formula; symmetry; case; theory; remark; result; experiment
tetragonal SiS2; I-42d; -; PBEsol+D3; doubtful: it relaxed to a cell whose proportions differ from the given one's by over 8%; calculated band gap 2.41 eV; -
BeAlB (beryllium aluminum boride); -; film, in (110) orientation,, about 9 Å thick, with Mg for the outermost Al; PBEsol+D3; -; work function Φ 3.88 eV; -
Lu; P63/mmc; -; DFT (PBE); -; "cell parameter a 3.510 Å; lattice parameter c 5.465 Å; ρ 9.963 g/cm3; average nearest-neighbor distance ⟨dNN⟩ 3.402 Å; minimum nearest-neighbour distance 3.402 Å"; a = 3.505, c = 5.549 Å, density = 9.85 g/cm³ (hcp, 293 K)
nickeline (nickel arsenide); P63/mmc, hexagonal; (11-20) facet, 5.5 Å film; revPBE; doubtful: it includes the strain energy of another functional's geometry; surface energy γ 0.99 J/m²; -
PtS2; P-3m1; sheet, 2 layers; PET-OMAD-S+D3(BJ) (machine-learned potential); -; cleavage energy Ecl 0.97 J/m²; -
CoNiBr4 (cobalt nickel bromide); C2/m, monoclinic; isolated sheet, 2 layers; rev-vdW-DF2; -; maximum atom-resolved spin moment 2.366 Bohr magnetons; -
PtNiGeSi; Pmc21, orthorhombic; (010) facet, 6.0 Å film; DFT (PBE); -; work function Φ 4.66 eV; -
lautite (CuAsS); -; -; DFT (r2SCAN); -; formation energy -0.25 eV per atom; formation enthalpy = -64.3 kJ/mol, or -0.222 eV per atom (at 298 K, by electromotive force measurements)
PtPdSi2 (platinum palladium silicide); Pmn21, orthorhombic; (100) facet, 5.3 Å film; PET-MAD-S 1.6 (machine-learned potential); -; surface energy γ 1.51 J/m²; -
NbTi3Si2Ge2; Pm, monoclinic; Ga_{Si} (site 1 of 2), 1 in 8; r2SCAN+rVV10; -; electronic density of states near the Fermi level (within about 0.4 eV) 0.527 states/eV per atom; -
MoSTe; Pm, monoclinic; Bi_{Te} (site 2 of 4), 12.5% Bi; r2SCAN+D3(BJ); -; electronic density of states near the Fermi level (within about 0.4 eV) 0.372 states/eV per atom; -
Cd2HgS2Se; Cm, monoclinic; (010) facet, 6.2 Å film; PET-MAD-S 1.6 (machine-learned potential); -; surface energy γ 0.39 J/m²; -